Cs₂Sn₅Si₃B₁₆N₁₆F₂₄ [P1] was studied in HSE06, where its volume equals 15.7 Å^3/atom.
Within HSE06, Zn3Be2S5 [C2] is found to have a volume of 17.5 Å^3/atom.
Within r2SCAN+rVV10, Rb₃AsTe₃ [C2/c] is found to have a volume of 40.0 Å^3/atom.
Ca₂Ga₂O₅ [Pnma] was studied in HSE06, where its volume equals 12.1 Å^3/atom.
Within r2SCAN+rVV10, Bi₂S₃ [R-3m] is found to have a volume of 26.2 Å^3/atom. As measured, Bi2S3 (Pnma) has a volume of 25.35 Å³/atom (diffraction).
Within r2SCAN, CaSc₃O₃N [Pm-3m] is found to have a volume of 11.6 Å^3/atom.
antiperovskite Co₃CuN was studied in OFR2, where its volume equals 10.2 Å^3/atom.
Within r2SCAN+rVV10, Rb₂BeI₄ [P2₁/m] is found to have a volume of 40.2 Å^3/atom.
Si₂O₃Br₂ [R3] was studied in r2SCAN, where its volume equals 21.1 Å^3/atom.
MnFe2O5 [Pnnm] was studied in r2SCAN+U, where its volume equals 12.5 Å^3/atom.
Within r2SCAN+rVV10, monoclinic SiAs [C2/m] is found to have a volume of 22.9 Å^3/atom.
Ta₂CAs₂ [R-3m] was studied in rev-vdW-DF2, where its volume equals 16.0 Å^3/atom.
Within r2SCAN+rVV10, MgCd3Te4 [P-43m] is found to have a volume of 34.3 Å^3/atom.
Within r2SCAN, Hf₆Sn₂O [Fm-3m] is found to have a volume of 19.4 Å^3/atom.
CaFeSbO5 [C2/c] was studied in r2SCAN+U, where its volume equals 13.1 Å^3/atom.
BaNi₇Co₆O₁₈ [P-1] was studied in r2SCAN+U, where its volume equals 9.8 Å^3/atom.
Ta3SeS8 [P21/m] was studied in vdW-DF-cx, where its volume equals 18.2 Å^3/atom.
SnSb₄As₃ [R3m] was studied in r2SCAN, where its volume equals 28.3 Å^3/atom.
Within r2SCAN, TiTa₃C₄ [Pm-3m] is found to have a volume of 10.9 Å^3/atom.
GeTe [P2₁3] (no spin) was studied in r2SCAN, where its volume equals 30.2 Å^3/atom. As measured, GeTe (Fm-3m) has a volume of 26.81 Å³/atom (diffraction).
SiTe2O8 [P21] was studied in HSE06, where its volume equals 11.0 Å^3/atom.
Within r2SCAN, DyBO3 [Pnma] is found to have a volume of 10.6 Å^3/atom.
PtAs₂ [Pa-3] was studied in HSE06, where its volume equals 17.8 Å^3/atom. In the lab, it shows a volume of 17.70 Å³/atom (diffraction).
Within r2SCANh, Hf₂(CN₂)F₆ [Cmmm] is found to have a volume of 16.6 Å^3/atom.